PBEsol run on Sr2AuAs (space group R-3m) finished: polycrystalline shear modulus in the Voigt-Reuss-Hill approximation = 15.96 GPa, Young's modulus (Voigt–Reuss–Hill average) = 40.79 GPa, single-crystal elastic constant C11 = 69.70 GPa, single-crystal elastic constant C12 = 21.66 GPa, single-crystal elastic constant C13 = 29.36 GPa, single-crystal elastic constant C33 = 25.94 GPa
LDA run on BaSrPd2As2 (space group P-3m1) finished: electronic density of states near the Fermi level (within about 0.2 eV) = 0.746 states/eV per atom
PBEsol run on ordered ZnSnS1.5Se0.5 (space group Cm) finished: formation energy from the elements = -0.53 eV/atom
HSE06 run on ordered Ge0.3Si0.7 (space group Imm2), under uniaxial strain of +1% in the [010] direction finished: lattice parameter along the a axis = 3.891 Å, lattice parameter b = 3.934 Å, unit cell dimension c = 27.44 Å, ρ = 3.277 g/cm³, average nearest-neighbor distance = 2.379 Å, shortest Ge–X distance (X in the first shell) = 2.396 Å
HSE06 run on Na4H2O2BrCl (space group Pm) finished: calculated bandgap energy = 5.02 eV
PBEsol run on TiNbCN (space group I-4m2) finished: electronic density of states near the Fermi level (within about 0.2 eV) = 0.362 states/eV per atom, polycrystalline shear modulus in the Voigt-Reuss-Hill approximation = 207.4 GPa, Young's modulus (Voigt–Reuss–Hill average) = 508.1 GPa, single-crystal elastic constant C11 = 682.7 GPa, single-crystal elastic constant C12 = 124.0 GPa, single-crystal elastic constant C13 = 121.8 GPa; vs measured: TiNbCN (alloy, Fm-3m): Young's modulus = 460 GPa (sound velocity)
HISS run on ordered SnS0.8Se0.2 (space group I4/mmm) (remark: doubtful: the k-points may have missed a band edge, or a crossing of bands) finished: calculated Eg^dir = 0.153 eV; vs measured: SnS0.8Se0.2 (alloy, orthorhombic, Pnma): smallest direct gap = 1.2 eV (film, UV-Vis transmission)
r2SCAN run on EuC2 (space group I4/mmm), biaxially strained by +3% in the (001) plane, cell otherwise fixed finished: net spin moment = 2.29 μB/atom; vs measured: unstrained EuC2 (C2/c): saturation moment per atom = 2.233 μB (ceramic, 2.5 K, vibrating sample magnetometry up to 14 T)
PBEsol run on CsKRb2Li4Te4 (space group I4mm), -1.5% biaxial strain in the (001) plane (remark: without LO-TO splitting) finished: top zone-centre optical mode = 327 cm-1
r²SCAN+D3(BJ)-ATM run on Sc2PN (space group P4/mmm) finished: electronic density of states near the Fermi level (within about 0.4 eV) = 0.072 states/eV per atom
evGW0@PBEsol run on orthorhombic LaYO3 (space group Pnma), +2.4% biaxial strain in the (001) plane, other dimensions held finished: calculated Eg^dir = 7.791 eV
HSE06 run on Cu3Au-type Pt3In, under uniaxial strain of +1.5% in the [111] direction (remark: without LO-TO splitting) finished: top zone-centre optical mode = 184 cm-1